Calculated properties

Within SevenNet-0 (machine-learned potential), IrRu7 [Fm-3m] is found to have a longitudinal speed of sound in a polycrystal of 4.848 km/s, a transverse speed of sound in a polycrystal of 1.351 km/s and an elastic Debye temperature of 190.3 K. Within HSE06+D3, C5H3BrOS [P21/c] is found to have a volume of 14.2 Å³/atom. In experiments on it, the volume is 13.64 Å³/atom (100 K, diffraction). Within MGGAC, CuNb3 [P4/nmm] is found to have a density of states within about 0.2 eV of the Fermi level of 0.845 states/eV per atom. Within DFT-HSE06, ordered Cd0.5Zn0.5Te [Pm] is found to have a theoretical band gap of 1.77 eV. Within rMS-RPBEl, manganese ditelluride [R-3m] (ε_biax = -1.6% in the (0001) plane) is found to have a magnetic moment of 1.03 μB/atom. V4W5 [I4/mmm] was studied in PET-OMat-S (machine-learned potential), where its bulk modulus equals 240 GPa. Within DFT-r2SCAN, C15b Laves phase Cu4MgSn (uniaxially strained by -1.5% along [001]) is found to have a density of states within about 0.2 eV of the Fermi level of 0.140 states/eV per atom, an energy relative to the unstrained cell of 1.484 meV/atom and a uniaxial stress, positive in tension of -2.125 GPa. Within DFT-PBEsol, F6PbRbRh [F-43m] (4 GPa) is found to have a volume of 13.6 Å³/atom. Within DFT-PBEsol, AgCo4Ni3 [P2/m] is found to have a volume of 11.2 Å³/atom. Within TM, Ni7Zn [Fm-3m] is found to have a formation energy of -0.07 eV/atom. CuF3Tl [Pm-3m] was studied in r2SCAN+rVV10, where its magnetic moment equals 0.20 μB/atom. Within DFT-r2SCAN, In8P4As3Sb [P3m1] is found to have a lattice constant a of 4.275 Å, a lattice constant c of 28.20 Å, a density of 5.168 g/cm³ and a mean distance to the nearest neighbour of 2.598 Å.